Calculated properties

HSE06+D3(BJ) gives trigonal PtTe2 (platinum ditelluride) in No. 164 an atomic volume of 23.1 A^3/atom. When PtTe2 (P-3m1) is measured, the volume is 24.43 Å³/atom (diffraction). evGW@r²SCAN gives monoclinic Al1 Ga1 N4 Sc2 in No. 10 (+2% [100] uniaxial strain, lateral dimensions fixed) a calculated minimum vertical band gap of 2.803 eV. BEEF-vdW predicts that LiTiPdGa in F-43m has a lowest zone-center optical phonon frequency (negative if imaginary) of 174.9 cm^-1. PET-MAD-S 1.6 (machine-learned potential) gives tetragonal As4 B3 Sc1 in No. 115 a ΔHf of -0.12 eV/atom. PET-OMat-S (machine-learned potential) predicts that tetragonal Ba4 Ca1 Te5 in No. 139 (+2.4% biaxial strain in (110), no Poisson relaxation) (remark: without LO-TO splitting) has an ω_max(Γ) of 144 cm^-1. HSE06 gives zinc-blende gallium(III) nitride in No. 216 a calculated band gap of 3.00 eV. In experiments on it, the band gap is 3.3 eV (zincblende, low temperature). HSE03 gives tetragonal Cu1 Mg2 Sc2 in No. 139 (-1.5% uniaxial strain parallel to [100]) a calculated band gap of 0.00 eV. HSE06 predicts that ZnSiN2 in R-3m has a calculated band gap of 3.76 eV.